Simulation summary

hexagonal Mo$_{2}$HfN$_{3}$ (P6$_{3}$/mmc), +2% biaxial strain in the (11-20) plane
functional: DFT-PBE
near-Fermi-level density of states (DOS, window half-width ≈ 0.4 eV): 0.356 states/eV per atom

rhombohedral NiCo$_{4}$Si$_{10}$ (R-3m), +2.4% biaxial strain in the (10-10) plane
functional: DFT (LDA)
c: 46.87 Å
volumetric mass density: 5.050 g/cc
average nearest-neighbour interatomic distance: 2.284 Å
distance from silicon to the closest atom in its first coordination shell: 2.267 Å
longest center-to-vertex distance in the Si coordination polyhedron: 2.712 Å
strain along the (10-10) plane normal: -2.041 %

SnMgO2 (P4mm)
functional: PBEsol+D3
calculated E$_{g}$: 1.44 eV

In2GaAlN4 (Pm, monoclinic), +1% uniaxial strain along [010]
functional: DFT-PBEsol
harmonic mean of the directional hole effective masses: 0.299 m₀
energy relative to the unstrained structure: 0.759 meV atom⁻¹
axial stress under uniaxial loading (tensile positive): 1.959 GPa

cubic TlCl (F-43m)
functional: DFT-PBE
volumetric mass density: 4.276 g/cc
average nearest-neighbour interatomic distance: 3.116 Å
a-axis length: 7.195 Å
smallest separation between any thallium atom and another atom: 3.116 Å
experiment: TlCl (Pm-3m): density = 7.02 g/cm³

orthorhombic GeSi$_{2}$O$_{6}$ (C222), +2.25% biaxial strain in the (001) plane, other dimensions held
functional: HSE06@PBE
calculated E$_{g}$: 6.08 eV

trigonal PdK$_{2}$C$_{2}$ (P-3m1), -2.25% biaxial strain in the (10-10) plane, other dimensions held
functional: DFT-PBEsol
energy relative to the unstrained structure: 13.99 meV atom⁻¹
mean in-plane stress σ$_{∥}$ (positive = tensile): -4.434 GPa

trigonal ordered Hg$_{0.5}$Zn$_{0.5}$Te (P3m1), +0.5% uniaxial strain along [0001]
functional: PBE0
calculated minimum direct band gap: 1.457 eV

monoclinic ordered Sn$_{0.25}$Si$_{0.25}$Ge$_{0.5}$ (Pm)
functional: DFT-r2SCAN
distance from tin to the closest atom in its first coordination shell: 2.570 Å
longest center-to-vertex distance in the Sn coordination polyhedron: 2.644 Å

orthorhombic ZrMg$_{2}$O$_{4}$ (Imma), +2% uniaxial strain along [010]
functional: DFT-PBEsol
electron effective mass m*: 1.26 m₀

HfNbO4 (P-4m2), at 20 GPa
functional: DFT-r2SCAN
near-Fermi-level density of states (DOS, window half-width ≈ 0.2 eV): 0.656 states/eV per atom

Cs2PtI6 (Fm-3m), on the lattice of Rb2PtI6
functional: DFT-PBE
electron effective mass m*: 0.38 m₀

orthorhombic Cu$_{2}$LiF$_{5}$ (Cmcm), +2.4% uniaxial strain along [001]
functional: DFT-r2SCAN
calculated E$_{g}$: 0.54 eV

tetragonal ordered Ga$_{0.875}$Al$_{0.125}$P (P-4m2)
functional: HSE06@PBE
calculated E$_{g}$: 2.20 eV

trigonal Zn$_{6}$S$_{3}$SeTe$_{2}$ (P3m1)
functional: r²SCAN+D3(BJ)
remark: doubtful: it includes the strain energy of another functional's geometry
formation energy: -0.74 eV per atom

In3GaP4 (R3m), -0.8% biaxial strain in the (0001) plane
functional: DFT-PBEsol
mean atomic volume: 23.8 Å3/atom

Nb (Im-3m)
functional: DFT-PBEsol
near-Fermi-level density of states (DOS, window half-width ≈ 0.2 eV): 1.478 states/eV per atom
avg. Fermi velocity v$_{F}$: 5.736 10⁵ m/s

orthorhombic GeO$_{2}$ (Ima2)
functional: PBE+D3(BJ)
mean atomic volume: 19.0 Å3/atom
experiment: GeO2 (P42/mnm): volume = 9.21 Å³/atom (diffraction)

InAs, -2% biaxial strain in the (001) plane
functional: PET-OMat-S (machine-learned potential)
mean atomic volume: 29.1 Å3/atom
experiment: unstrained InAs (F-43m): volume = 27.79 Å³/atom (diffraction)

orthorhombic Ti$_{2}$NbSi$_{6}$ (C222)
functional: DFT-PBE
formation energy: -0.56 eV per atom

rhombohedral Mn$_{2}$Se$_{3}$ (R-3)
functional: AM05
magnetic moment: 0.00 μ_B/atom

stannite Cu2MnSnS4 (I-42m)
functional: DFT-PBEsol
a-axis length: 5.418 Å
c: 10.69 Å
volumetric mass density: 4.542 g/cc
average nearest-neighbour interatomic distance: 2.306 Å
experiment: a = 5.548 Å (tetragonal), density = 4.38 g/cm³ (tetragonal)

rhombohedral SnPdSb$_{2}$ (R3m)
functional: WC
near-Fermi-level density of states (DOS, window half-width ≈ 0.2 eV): 0.406 states/eV per atom
avg. Fermi velocity v$_{F}$: 7.171 10⁵ m/s

InCoF4 (P-43m), on the lattice of InTiF4
functional: DFT-PBEsol
magnetic moment: 0.67 μ_B/atom